Calculated properties

At the r2SCAN+rVV10 level, trigonal In2AlP3 (P-3m1) (ε_biax = -3% in the (0001) plane, all other strains zero) shows a computed electronic band gap of 0.0 eV.
At the DFT-HSE06 level, InAl6Sb3As4 (C2/m) (at 8 GPa) shows a computed electronic band gap of 0.0 eV.
According to DFT-HSE06, cubic Li4AuCl3 (Pm-3m) has a computed electronic band gap of 4.2 eV.
According to DFT-PBEsol, tetragonal ScZrSi2Bi2 (P4mm) has a computed electronic band gap of 0.0 eV.
According to SCAN+rVV10, half-Heusler TiPtGe (F-43m) (-1.5% biaxial strain parallel to (110)) has a computed electronic band gap of 1.1 eV.
At the HSE12 level, tetragonal Mg2ScCu3 (P4/mmm) (cell parameters taken from Mg2ScPd3) shows a computed electronic band gap of 0.0 eV.
According to GW (G0W0@r2SCAN), hexagonal SiSn (P63mc) has a computed electronic band gap of 1.0 eV.
According to GFN1-xTB (tight binding), rock salt silver chloride (Fm-3m) (-1.6% strain applied along the [111] axis) has a computed electronic band gap of 1.9 eV. When unstrained AgCl (Fm-3m) is measured, the band gap is 3.2 eV (indirect).
At the GW (G0W0@r2SCAN) level, Cu2TlBSe4 (I-4) shows a computed electronic band gap of 0.4 eV.
At the DFT-HSE06 level, trigonal ZnCd3As8 (P-3m1) shows a computed electronic band gap of 0.0 eV.
At the rSCAN level, tetragonal ZrGeO4 (zirconium germanate) (I-4m2) shows a computed electronic band gap of 3.5 eV.
At the DFT-r2SCAN level, trigonal MgLaNi2As2 (P-3m1) shows a computed electronic band gap of 0.0 eV.
According to DFT-HSE06, triclinic Ga3Sb2As (P-1) has a computed electronic band gap of 0.6 eV.
According to HISS, rhombohedral MgSnCl6 (R-3) has a computed electronic band gap of 4.3 eV.
According to PBEsol+D3, tetragonal InAl3Sb4 (I-42m) has a computed electronic band gap of 1.0 eV.
According to evGW@r2SCAN, rhombohedral In2Al3As2Sb3 (R3m) (-4.5% biaxial strain parallel to (0001)) has a computed electronic band gap of 1.3 eV.
According to DFT (LDA), orthorhombic In2Al2GaN4As (Imm2) has a computed electronic band gap of 0.0 eV.
At the DFT-HSE06 level, pyrite-type platinum diphosphide shows a computed electronic band gap of 1.8 eV.
At the TASK level, cubic Sc3AlN4 (Pm-3m) (pressure: 8 GPa) (remark: doubtful: the differences between the cells may be largely numerical noise or rounding) shows a computed electronic band gap of 1.2 eV.
According to r2SCAN+SOC, tetragonal HfTiTa2Ge2 (P4mm) has a computed electronic band gap of 0.0 eV.
At the rVV10 level, cubic CdZn3Se4 (P-43m) shows a computed electronic band gap of 0.8 eV. Experiment gives CdZn3Se4 (alloy, F-43m) a band gap of 2.46 eV (film, 15 K, photoluminescence).
At the r2SCAN0 level, orthorhombic Cd2HgSeTe2 (Imm2) shows a computed electronic band gap of 1.6 eV.
According to vdW-DF-cx, B6P2AsSb3 (P3m1) has a computed electronic band gap of 0.2 eV.
At the DFT-HSE06 level, trigonal BaIrAsO6 (P312) shows a computed electronic band gap of 1.7 eV.